DFT results

Crystal  Symmetry  System  Theory  Remark  Magnetic moment [μB/atom]  experimental value
RuVCoGa intermetallic  No. 216  on the lattice of RuFeCoGa  r2SCAN-L  -  0.2  unstrained RuVCoGa (alloy, Pm-3m): saturation moment per atom = 0.21 μB (5 K, VSM magnetisation isotherm up to 40 kOe)
infinite-layer YNiO2  No. 123  -  LDA (VWN)  doubtful  0.0  -
hafnium tantalum vanadium carbide (Hf2TaV3C4)  No. 164  on the lattice of Ti2TaV3C4  optB86b-vdW  -  0.2  -
manganese monoxide  No. 166  -3.6% biaxial strain in the (0001) plane  PBEsol+U  -  0.0  -
Ni5Ag4  I4/mmm  on the lattice of Pd5Ag4  GGA-PBEsol  -  0.3  -
cerium silver arsenide (CeAg3As2)  No. 164  on the lattice of CeAg3Sb2  rMS-RPBEl  -  0.2  -
AgNi  P4/mmm  -  LDA  -  0.1  -
barium lanthanum ruthenium oxide (Ba2LaRuO6)  No. 148  -1.6% uniaxial strain along [1-100]  vdW-DF2  -  0.3  -